First-principles data

| Formula | Symmetry | Case | Theory | Result | experiment |
|---|---|---|---|---|---|
| ordered Bi2S1.5Se1.5 | No. 12 | ultrathin sheet, 1 layer thick | HSE06@PBE | electron affinity χ 4.93 eV | - |
| WCoSi4 | P4/mmm | - | PBEsol | lattice constant a 3.528 angstrom; c-axis lattice parameter 6.732 angstrom | - |
| CsCl-type RbBr | Pm-3m | (110) surface, 17.3 Å film | r2SCAN | calculated band-gap energy 4.46 eV | bulk RbBr (Fm-3m): band gap = 7.2 eV |
| (11-20)-oriented InGa2P3 surface | No. 156 | 7.9 Å thin film | PBEsol | mean nearest-neighbor separation 2.362 angstrom; distance between the top and bottom atomic planes of the slab 6.779 angstrom; smallest interatomic separation 2.315 angstrom | - |